When MnGa$_{4}$ [#229] (+1.2% isotropic strain within the (001) plane) is calculated with DFT-PBE (remark: doubtful), the mean density of states in a window of roughly ±0.4 eV centred on E$_{F}$ is 0.350 states/eV per atom. When Ti$_{3}$Ta$_{3}$Al$_{2}$C$_{4}$ [#156] is calculated with TPSS, the mean density of states in a window of roughly ±0.4 eV centred on E$_{F}$ is 0.356 states/eV per atom. When TaVN$_{2}$ [#174] (+1.5% uniaxial strain parallel to [0001]) is calculated with TPSS (remark: doubtful), the mean density of states in a window of roughly ±0.4 eV centred on E$_{F}$ is 0.252 states/eV per atom. When TiCrC$_{2}$ [#123] is calculated with DFT-PBE, the mean density of states in a window of roughly ±0.4 eV centred on E$_{F}$ is 0.631 states/eV per atom, the spin polarization around the Fermi energy is 44.53 % and the maximum local spin moment is 1.364 μB. When ZrNiSi$_{2}$ [#25] is calculated with DFT-PBEsol, the mean density of states in a window of roughly ±0.4 eV centred on E$_{F}$ is 0.412 states/eV per atom. When Fe$_{2}$WMoO$_{8}$ [#3] (-1.6% isotropic strain within the (010) plane) is calculated with DFT-PBE, the mean density of states in a window of roughly ±0.4 eV centred on E$_{F}$ is 0.473 states/eV per atom, the spin polarization around the Fermi energy is -99.39 %, the maximum local spin moment is 3.610 μB, the E(ε) − E(0) is 4.452 meV atom⁻¹ and the average of the two in-plane principal stresses (tension taken as positive) is -3.858 GPa. We ran DFT-PBEsol on HfSi (hafnium monosilicide) [#62] (using the TiSi cell parameters) and found that its mean density of states in a window of roughly ±0.4 eV centred on E$_{F}$ is 0.225 states/eV per atom. We ran WC on Ta4WZr2C7 [Cm] (on the lattice of Ta4WTi2C7) and found that its mean density of states in a window of roughly ±0.4 eV centred on E$_{F}$ is 0.277 states/eV per atom. We ran GFN1-xTB (tight binding) on spinel LiTi2O4 [Fd-3m] (+1.5% biaxial strain in the (001) plane, other dimensions held) and found that its mean density of states in a window of roughly ±0.4 eV centred on E$_{F}$ is 0.520 states/eV per atom, its E(ε) − E(0) is 3.458 meV atom⁻¹ and its average of the two in-plane principal stresses (tension taken as positive) is 4.175 GPa. When CuAl2-type CrSb2 [I4/mcm] (spins alternating (100) planes) is calculated with DFT (LDA), the mean density of states in a window of roughly ±0.4 eV centred on E$_{F}$ is 0.801 states/eV per atom and the maximum local spin moment is 1.893 μB. Measurements on CrSb2 (orthorhombic marcasite, Pnnm) find an ordered moment of 1.9 μB (for Cr, neutron diffraction). When In$_{3}$Ag$_{5}$O$_{4}$ [#12] is calculated with optB88-vdW, the mean density of states in a window of roughly ±0.4 eV centred on E$_{F}$ is 0.285 states/eV per atom. We ran PBEsol+D3 on Ag$_{3}$Cu$_{3}$Sn$_{2}$ [#6] (+1.6% uniaxial strain parallel to [001]) and found that its mean density of states in a window of roughly ±0.4 eV centred on E$_{F}$ is 0.258 states/eV per atom. When Hf3ZrNb2N6 [P3m1] (+2.4% biaxial strain in the (0001) plane, other dimensions held) is calculated with DFT-PBE, the mean density of states in a window of roughly ±0.4 eV centred on E$_{F}$ is 0.410 states/eV per atom and the average of the two in-plane principal stresses (tension taken as positive) is 13.32 GPa. We ran rSCAN on Ta$_{5}$NbRu$_{6}$ [#12] and found that its mean density of states in a window of roughly ±0.4 eV centred on E$_{F}$ is 0.775 states/eV per atom. When TiRe3S4Te4 [R3m] is calculated with r2SCAN+SOC, the mean density of states in a window of roughly ±0.4 eV centred on E$_{F}$ is 0.423 states/eV per atom. When SbB7N8 [P-6m2] is calculated with PBE+D3(BJ), the mean density of states in a window of roughly ±0.4 eV centred on E$_{F}$ is 0.110 states/eV per atom. We ran DFT-PBE on WTa5Cr2N8 [C2/m] (no spin) and found that its mean density of states in a window of roughly ±0.4 eV centred on E$_{F}$ is 0.450 states/eV per atom. When SnZr$_{2}$WTe$_{8}$ [#156] is calculated with DFT-r2SCAN, the mean density of states in a window of roughly ±0.4 eV centred on E$_{F}$ is 0.454 states/eV per atom. When Si$_{2}$C (disilicon carbide) [#227] is calculated with DFT-PBEsol, the mean density of states in a window of roughly ±0.4 eV centred on E$_{F}$ is 0.264 states/eV per atom, the Hill-averaged shear modulus G$_{H}$ is 53.84 GPa, the Hill-averaged Young's modulus is 140.7 GPa, the single-crystal elastic constant C11 is 187.5 GPa, the single-crystal elastic constant C12 is 88.50 GPa and the single-crystal elastic constant C44 is 56.94 GPa. We ran DFT-PBE on VSi5C5Sn [Cm] and found that its mean density of states in a window of roughly ±0.4 eV centred on E$_{F}$ is 0.170 states/eV per atom, its spin polarization around the Fermi energy is -15.60 % and its maximum local spin moment is 0.392 μB. When Lu$_{2}$CuGa$_{8}$ [#123] is calculated with DFT-r2SCAN, the mean density of states in a window of roughly ±0.4 eV centred on E$_{F}$ is 0.340 states/eV per atom. We ran DFT-PBEsol on TiIr3O8 [C2/m] (+3.6% uniaxial strain along [010]) and found that its mean density of states in a window of roughly ±0.4 eV centred on E$_{F}$ is 0.420 states/eV per atom, its E(ε) − E(0) is 15.06 meV atom⁻¹ and its σ$_{uniaxial}$ (tensile > 0) is 13.25 GPa. We ran DFT-PBE on ReMoO$_{6}$ [#65] (remark: doubtful) and found that its mean density of states in a window of roughly ±0.4 eV centred on E$_{F}$ is 0.223 states/eV per atom. We ran DFT-PBEsol on ordered W$_{5}$Ge$_{0.5}$Si$_{2.5}$ [#42] (+1.2% uniaxial strain parallel to [010]) and found that its mean density of states in a window of roughly ±0.4 eV centred on E$_{F}$ is 0.558 states/eV per atom, its E(ε) − E(0) is 2.366 meV atom⁻¹ and its σ$_{uniaxial}$ (tensile > 0) is 4.528 GPa. We ran rev-vdW-DF2 on PtSSe [#156] (ordering with P3m1 symmetry, 20% of pairs unlike) (remark: doubtful: it relaxed to a cell whose proportions differ from the given one's by over 8%) and found that its mean density of states in a window of roughly ±0.4 eV centred on E$_{F}$ is 0.156 states/eV per atom and its energy measured from that of the P3m1 ordering with an unlike-pair fraction of 60% is 1.142 meV atom⁻¹. When TiV2NbO8 [Cmmm] (-1% biaxial strain in the (001) plane) is calculated with DFT-PBEsol, the mean density of states in a window of roughly ±0.4 eV centred on E$_{F}$ is 0.455 states/eV per atom, the spin polarization around the Fermi energy is 86.74 %, the maximum local spin moment is 1.296 μB, the E(ε) − E(0) is 2.775 meV atom⁻¹ and the average of the two in-plane principal stresses (tension taken as positive) is -4.032 GPa. When MnFeNi6 [Cmmm] is calculated with DFT-PBEsol, the mean density of states in a window of roughly ±0.4 eV centred on E$_{F}$ is 0.843 states/eV per atom, the spin polarization around the Fermi energy is -18.10 % and the maximum local spin moment is 3.119 μB. When pyrite iridium ditelluride (+3% strain along [111], no Poisson relaxation) is calculated with DFT-PBE, the mean density of states in a window of roughly ±0.4 eV centred on E$_{F}$ is 0.681 states/eV per atom, the E(ε) − E(0) is 10.64 meV atom⁻¹ and the σ$_{uniaxial}$ (tensile > 0) is 4.730 GPa. We ran LAK on BaPbNb$_{2}$O$_{6}$ [#123] (ordering with P4/mmm symmetry, 33% of pairs unlike) and found that its mean density of states in a window of roughly ±0.4 eV centred on E$_{F}$ is 0.295 states/eV per atom. When TaNb$_{5}$N$_{6}$ [#12] is calculated with DFT-PBEsol, the mean density of states in a window of roughly ±0.4 eV centred on E$_{F}$ is 0.383 states/eV per atom. When ordered Sn$_{0.5}$Si$_{4.5}$C [#8] (-3% uniaxial strain parallel to [010]) is calculated with GFN1-xTB (tight binding), the mean density of states in a window of roughly ±0.4 eV centred on E$_{F}$ is 0.164 states/eV per atom, the E(ε) − E(0) is 6.385 meV atom⁻¹ and the σ$_{uniaxial}$ (tensile > 0) is -3.615 GPa. When ordered SnS$_{1.25}$Se$_{0.75}$ [#156] (using the Mo$_{4}$S$_{5}$Se$_{3}$ cell parameters) is calculated with PBE+D3(BJ), the mean density of states in a window of roughly ±0.4 eV centred on E$_{F}$ is 0.509 states/eV per atom.